Computed values

C15 Al₂Ca; revPBE; lattice parameter a: 8.075 Å [experiment: a = 8.038 Å (Cu2Mg type)]
Cu₄KAsS₄ (P2₁); r²SCAN+rVV10; lattice parameter a: 6.449 Å; b lattice parameter: 6.333 Å; c: 9.495 Å; unit cell parameter beta: 102.55 degrees
NaCl-type CaSe; r²SCAN+rVV10; lattice parameter a: 5.909 Å [experiment: a = 5.912 Å]
monoclinic Cu₂GeS₃; revPBE+D3; lattice parameter a: 6.361 Å; b lattice parameter: 11.107 Å; c: 6.386 Å; unit cell parameter beta: 109.09 degrees [experiment: a = 6.449, b = 11.319, c = 6.428 Å (on the paper's own axes)]
diamond-cubic Ge (Fd-3m); DFT-PBE; lattice parameter a: 5.761 Å [experiment: a = 5.65 Å (diamond, 290 K)]
cubic Laves phase Rh₂La; r²SCAN0; lattice parameter a: 7.598 Å [experiment: a = 7.646 Å (C15, X-ray diffraction)]
inyoite (CaB₃O₃(OH)₅·4H₂O); SCAN (remark: it relaxed far from the starting structure); lattice parameter a: 8.307 Å; b lattice parameter: 11.285 Å; c: 10.883 Å; unit cell parameter beta: 112.91 degrees
SrFe2As2 (I4/mmm); optB86b-vdW; lattice parameter a: 3.901 Å; c: 12.022 Å [experiment: a = 3.928, c = 12.392 Å (tetragonal ThCr2Si2-type (122), powder X-ray diffraction)]
Heusler SnTiRu₂; optB88-vdW; lattice parameter a: 6.289 Å
δ-Y₂S₃; PBE0; lattice parameter a: 10.180 Å; b lattice parameter: 4.029 Å; c: 17.585 Å; unit cell parameter beta: 98.63 degrees
hexagonal GaInO₃; LAK; lattice parameter a: 3.355 Å; c: 12.133 Å [experiment: a = 3.31, c = 12.039 Å (database record of J. Inorg. Nucl. Chem. 30)]
AlCe₃ (P6₃/mmc); vdW-DF-cx; lattice parameter a: 6.621 Å; c: 5.135 Å [experiment: a = 7.04 Å (Ni3Sn type, low-temperature form)]
Al₂NiY (Cmcm); revPBE; lattice parameter a: 4.080 Å; b lattice parameter: 10.342 Å; c: 6.921 Å
brownmillerite-type Co₂Sr₂O₅ (Ima2); vdW-DF-cx; lattice parameter a: 16.140 Å; b lattice parameter: 5.365 Å; c: 5.300 Å [experiment: a = 5.47, b = 5.574, c = 15.745 Å (brownmillerite, on the paper's own axes)]
cubic LaH₂; revPBE+D3; lattice parameter a: 5.582 Å [experiment: a = 5.66 Å (fcc, approximate value, X-ray diffraction)]
chalcopyrite InAgS₂; r²SCAN0; lattice parameter a: 5.899 Å; c: 11.267 Å [experiment: a = 5.828, c = 11.19 Å (chalcopyrite, 298 K, low-temperature form)]
Mn₂BaSb₂ (I4/mmm); rVV10; lattice parameter a: 4.367 Å; c: 14.309 Å [experiment: a = 4.397, c = 14.33 Å (tetragonal ThCr2Si2-type, single crystal, 300 K, single-crystal XRD)]
CrB-type ScSi; PBE0; lattice parameter a: 3.986 Å; b lattice parameter: 9.866 Å; c: 3.646 Å [experiment: a = 3.988, b = 9.882, c = 3.659 Å (powder, experimental cell quoted from ICSD 42946, on the paper's own axes)]
CrLiGe₂O₆ pyroxene; PBE+U; lattice parameter a: 9.648 Å; b lattice parameter: 8.843 Å; c: 5.431 Å; unit cell parameter beta: 102.93 degrees [experiment: a = 9.792, b = 8.715, c = 5.335 Å (monoclinic pyroxene, low-temperature, 2 K, neutron powder diffraction, on the paper's own axes)]
ferberite (WFeO₄); r²SCAN0; lattice parameter a: 4.730 Å; b lattice parameter: 5.687 Å; c: 4.943 Å; unit cell parameter beta: 89.77 degrees [experiment: a = 4.725, b = 5.696, c = 4.95 Å (neutron powder diffraction, on the paper's own axes)]
MnCoNiLi₃O₆ (C2); DFT-PBEsol; lattice parameter a: 4.917 Å; b lattice parameter: 8.546 Å; c: 4.975 Å; unit cell parameter beta: 109.34 degrees
diamond cubic Si (Fd-3m); DFT (LDA); lattice parameter a: 5.402 Å [experiment: a = 5.431 Å (face-centred cubic)]
chalcopyrite GaCuS₂; r²SCANh; lattice parameter a: 5.324 Å; c: 10.495 Å [experiment: a = 5.347 Å]
CdI2-type VCl₂; vdW-DF3-opt2; lattice parameter a: 3.462 Å; c: 5.824 Å [experiment: a = 3.6, c = 5.83 Å (CdI2 type, X-ray powder diffraction)]
Ru₃Ba₄O₁₀ (Cmce); vdW-DF-cx; lattice parameter a: 5.721 Å; b lattice parameter: 13.212 Å; c: 12.982 Å [experiment: a = 5.759, b = 13.228, c = 13.034 Å (single crystal, 20 K, synchrotron single-crystal X-ray diffraction, on the paper's own axes)]
sperrylite (PtAs₂); optB88-vdW; lattice parameter a: 6.071 Å [experiment: a = 5.94 Å (sperrylite, pyrite type, X-ray diffraction)]
Mn5Si3-type Zr5Si3 (P63/mcm); BLYP; lattice parameter a: 8.093 Å; c: 5.667 Å [experiment: a = 7.87, c = 5.547 Å (impurity-stabilised (C, N, B or O))]
Magnéli phase V₅O₉; vdW-DF3-opt2; lattice parameter a: 5.461 Å; b lattice parameter: 7.003 Å; c: 8.346 Å; unit cell angle ∠(b, c): 69.20 degrees; unit cell parameter beta: 75.23 degrees; γ: 70.88 degrees [experiment: a = 5.467, b = 7.007 Å (X-ray diffraction, on the paper's own axes)]
Mn₂SrAs₂ (P-3m1); RPBE; lattice parameter a: 4.307 Å; c: 7.359 Å [experiment: a = 4.296, c = 7.3 Å (trigonal CaAl2Si2-type, 300 K, hexagonal setting, powder XRD Rietveld)]
NiCO3 (R-3c); DFT-HSE06; lattice parameter a: 4.598 Å; c: 14.805 Å [experiment: a = 4.598, c = 14.723 Å (calcite type, 299 K, X-ray diffraction)]
fluorite CdF₂; DFT-HSE06; lattice parameter a: 5.418 Å [experiment: a = 5.4 Å (fluorite, 298 K)]
Heusler GaMnRu₂; BEEF-vdW; lattice parameter a: 6.014 Å [experiment: a = 5.992 Å (L21, 298 K)]